Computed values

Calculations on Ba4ScWReO12 (R3m) with r2SCAN yield a G-modulus of 62 GPa and a Young's modulus E of 157 GPa.
With r²SCAN+rVV10, we obtain for Tl3PbXeF5 (P4/nmm) a G-modulus of 9 GPa and a Young's modulus E of 22 GPa.
With r2SCAN, we obtain for Ca2Pt2Cd (Immm) a G-modulus of 31 GPa and a Young's modulus E of 83 GPa.
Calculations on monoclinic Cu2SiS3 (no spin) with r2SCAN yield a G-modulus of 39 GPa and a Young's modulus E of 103 GPa.
Calculations on SbO2F (Cmc21) with r²SCAN+rVV10 yield a G-modulus of 30.2 GPa and a Young's modulus E of 78.3 GPa.
Calculations on ScVRu2 (Fm-3m) with r2SCAN yield a G-modulus of 94.6 GPa and a Young's modulus E of 247 GPa.
With r²SCAN+U, we obtain for FeNbO4 (C2/m) a G-modulus of 61.4 GPa and a Young's modulus E of 165 GPa.
Calculations on Lu3InB (Pm-3m) with r2SCAN yield a G-modulus of 51.7 GPa and a Young's modulus E of 124 GPa.
With PBE, we obtain for LiCuAl2 (Fm-3m) a G-modulus of 39 GPa and a Young's modulus E of 101 GPa.
Calculations on hexagonal close-packed Os with r2SCAN yield a G-modulus of 280 GPa and a Young's modulus E of 691 GPa. Experimentally, Os (P63/mmc) has a shear modulus of 275.2 GPa (single crystal, Hill average of measured single-crystal constants) and a Young's modulus of 620 GPa (hexagonal, 298 K).
Calculations on NaPt2P (P4/nmm) with r2SCAN yield a G-modulus of 33 GPa and a Young's modulus E of 83 GPa.
With r²SCAN+U, we obtain for Ni2B6O11 (C2) a G-modulus of 142.5 GPa and a Young's modulus E of 345 GPa.
Calculations on CsCl-type GdCd with r2SCAN yield a G-modulus of 25 GPa and a Young's modulus E of 66 GPa.
With r²SCAN+rVV10, we obtain for Tl2HgSe4 (Cmc21) a G-modulus of 12.8 GPa and a Young's modulus E of 33.8 GPa.
Calculations on SrRh2As2 (I4/mmm) with r2SCAN yield a G-modulus of 32 GPa and a Young's modulus E of 84 GPa.
With PBE, we obtain for L12 NbIr3 a G-modulus of 207 GPa and a Young's modulus E of 510 GPa.
With r2SCAN, we obtain for VRh3Ge4 (Pm) a G-modulus of 58 GPa and a Young's modulus E of 153 GPa.
Calculations on BaAu2O4 (I41/a) with r²SCAN+rVV10 yield a G-modulus of 34 GPa and a Young's modulus E of 91 GPa.
Calculations on ThSiSe (I4/mmm) with r2SCAN yield a G-modulus of 59 GPa and a Young's modulus E of 147 GPa.
Calculations on Cs2Cu2TiSe4 (P42/mcm) with r²SCAN+rVV10 yield a G-modulus of 21 GPa and a Young's modulus E of 53 GPa.
Calculations on BaAuPb (P-6m2) with r2SCAN yield a G-modulus of 20 GPa and a Young's modulus E of 52 GPa.
With r2SCAN, we obtain for WMoNi2Ir2 (Pmma) a G-modulus of 123 GPa and a Young's modulus E of 327 GPa.
With r2SCAN, we obtain for CeNiGa (P-62m) a G-modulus of 42 GPa and a Young's modulus E of 110 GPa.
With r2SCAN, we obtain for Pd3Pb2Se2 (R-3m) a G-modulus of 19 GPa and a Young's modulus E of 53 GPa.